Computed values

With SevenNet-0 (machine-learned potential), we obtain for CaF$_5$Ti [Immm] (remark: not the ground state) a largest normal-mode wavenumber at the simulation cell's Brillouin-zone center of 559.5 1/cm. Calculations on magnesium orthogermanate [I4/mmm] (at 16 GPa) with mTASK yield a computed band gap E$_g$ of 6.1 eV. Experimentally, Mg2GeO4 (spinel, Fd-3m) has an optical gap of 5.1 eV (film, spectroscopic ellipsometry). With BEEF-vdW, we obtain for GaIn$_5$P$_4$Sb$_2$ [Pm] an average volume per atom of 29 Å³ per atom. Calculations on AlC$_4$Cs$_2$GaO$_{12}$ [P$\bar{1}$] with evGW0@r²SCAN yield a computed minimum direct band gap of 7.289 eV. Calculations on BaCo$_2$Si [P6$_3$/mmc] ((0001)-plane biaxial strain: -1.2%) with r²SCAN yield a magnetization M of 0.8 Bohr magnetons per atom. With PBEsol, we obtain for Cr$_7$Te$_8$ [C2/m] an average volume per atom of 22 Å³ per atom. Calculations on Al$_2$Mg$_3$Se$_6$ [R3] with PBEsol yield a hole conductivity effective mass (directional harmonic mean) of 1.392 mₑ, a polycrystalline shear modulus in the Voigt-Reuss-Hill approximation of 14.83 GPa, a VRH-averaged elastic modulus E of 38.75 GPa, an elastic modulus C$_{11}$ of 49.52 GPa and an elastic modulus C$_{12}$ of 21.93 GPa. Calculations on PtNb2S4Se2 [C2/m] (+2.4% biaxial strain in the (010) plane, other dimensions held) with HSE06+D3(BJ) yield a computed band gap E$_g$ of 0.0 eV. With r²SCAN, we obtain for monoclinic CMn2 [C2/m] (spins up-down-up-down) a magnetization M of 0.0 Bohr magnetons per atom. Calculations on Ga3Al2P4As [R3m] with GFN1-xTB (tight binding) yield a lowest zone-center optical phonon frequency (negative if imaginary) of 45.85 1/cm. Calculations on BrCl$_2$I [P$\bar{1}$] with PET-MAD-S 1.6+D3(BJ) (machine-learned potential) (remark: without LO-TO splitting) yield a top zone-centre optical mode of 307 1/cm. Calculations on Cu$_6$Ir [C2/m] with MACE-MPA-0 (machine-learned potential) yield an average volume per atom of 12 Å³ per atom. With PBEsol, we obtain for Au$_4$Ca$_2$GaGe$_3$ [P$\bar{4}$m2] (lattice fixed to that of Ba$_2$Au$_4$GaGe$_3$) a mean nearest-neighbour (NN) spacing of 2.762 angstrom and an average of the 16 shortest interatomic distances from the Ca site of 3.481 angstrom. With SevenNet-l3i5 (machine-learned potential), we obtain for Fe$_6$InSi [R$\bar{3}$m] a polycrystalline shear modulus in the Voigt-Reuss-Hill approximation of 31.72 GPa, a VRH-averaged elastic modulus E of 89.26 GPa, an elastic modulus C$_{11}$ of 264.0 GPa, an elastic modulus C$_{12}$ of 124.8 GPa, an elastic modulus C$_{13}$ of 102.5 GPa and an elastic modulus C$_{33}$ of 255.4 GPa. With PBEsol, we obtain for Bi$_2$MgSn [P4/mmm] a computed band gap E$_g$ of 0.0 eV. Calculations on GaNaS$_2$ [I$\bar{4}$2d] with LDA yield an average volume per atom of 22 Å³ per atom. Calculations on GaLaMg [P6$_3$/mmc] with r²SCAN yield a mass per unit volume of 4.967 g/cc, a mean nearest-neighbour (NN) spacing of 2.971 angstrom, a lattice constant a of 4.783 angstrom, a lattice parameter c of 7.861 angstrom and an average of the 3 shortest interatomic distances from the Mg site of 2.761 angstrom. Calculations on SnZr$_2$ [P6$_3$/mmc] with HSE06 yield a computed band gap E$_g$ of 0.0 eV. Calculations on Ge3S2Te4 [P3m1] with MVS yield a near-Fermi-level density of states (DOS, window half-width ≈ 0.2 eV) of 0.475 states/eV per atom. Calculations on CuO$_4$Y$_2$ [I4/mmm] (lattice fixed to that of Ce$_2$CuO$_4$) with PBEsol yield a near-Fermi-level density of states (DOS, window half-width ≈ 0.2 eV) of 0.105 states/eV per atom, a polycrystalline shear modulus in the Voigt-Reuss-Hill approximation of 47.17 GPa, a VRH-averaged elastic modulus E of 124.7 GPa, an elastic modulus C$_{11}$ of 236.1 GPa, an elastic modulus C$_{12}$ of 139.3 GPa and an elastic modulus C$_{13}$ of 28.53 GPa. Calculations on Al$_2$MgO$_6$Pb [P$\bar{3}$m1] with SevenNet-l3i5 (machine-learned potential) (remark: doubtful: it includes the strain energy of another functional's geometry) yield an E$_f$ of -2.1 eV/atom. With PBEsol, we obtain for Li$_9$Zn$_2$ [C2/m] an average volume per atom of 17 Å³ per atom. With HISS, we obtain for CdCu$_2$Pt$_4$Sc$_8$Zn [P2/m] ((001)-plane biaxial strain: -1.6%) a near-Fermi-level density of states (DOS, window half-width ≈ 0.4 eV) of 0.422 states/eV per atom. Calculations on PbLa3Te4 [Cmmm] with PET-MAD-S 1.6 (machine-learned potential) yield an E$_f$ of -1.5 eV/atom. Calculations on C$_4$H$_7$I$_2$NS$_2$ [Cc] (at 10 GPa) with r²SCAN+D3(BJ) yield an average volume per atom of 11 Å³ per atom. As measured, C4H7I2NS2 (Cc) at ambient pressure has a volume of 15.58 Å³/atom (293 K, diffraction). Calculations on PbCd2SeTe2 [P3m1] (at 1 GPa) with LC-ωPBE yield a computed band gap E$_g$ of 5.0 eV. Calculations on Be$_3$Hg$_2$Se$_3$Te$_2$ [Cm] (+2% uniaxial deformation along [010]) with HSE06 yield an average volume per atom of 24 Å³ per atom. Calculations on Cu$_2$SnTe$_3$ [Cmc2$_1$] ((001)-plane biaxial strain: +1%) with r²SCAN yield a maximum first-shell Te–neighbour separation r$_{max}$ of 2.879 angstrom and a strain component in the direction normal to (001) of -0.544 %. Calculations on LaLuMgO$_4$ [Aem2] (at 6 GPa) with SCAN (remark: doubtful) yield a hole conductivity effective mass (directional harmonic mean) of 1.801 mₑ. With LDA, we obtain for ScAgHfS4 [Imma] (on the lattice of ScAgHfSe4) a computed band gap E$_g$ of 0.9 eV. With PET-MAD-S 1.6 (machine-learned potential), we obtain for Cd2HgSeTe2 [Imm2] a lowest zone-center optical phonon frequency (negative if imaginary) of 33.72 1/cm. Calculations on lanthanum cuprate [I4/mmm] (lattice fixed to that of Gd$_2$CuO$_4$) with PBEsol yield a mean nearest-neighbour (NN) spacing of 2.134 angstrom and an average of the 4 shortest interatomic distances from the La site of 2.288 angstrom.